| formula | symmetry | measured | functional | theoretical band gap [eV] |
|---|---|---|---|---|
| tetragonal CoScN | P4/mmm | - | PBEsol | 0.00 |
| rhombohedral Mo3BeC4 | R-3m | - | r2SCAN | 0.00 |
| Fe3GaC | R-3m | - | r2SCAN | 0.00 |
| LiInS2 | Pmc21 | LiInS2 (Pna21): band gap 3.56 eV (295 K, optical transmittance) | DD-r2SCANH with spin-orbit coupling | 3.90 |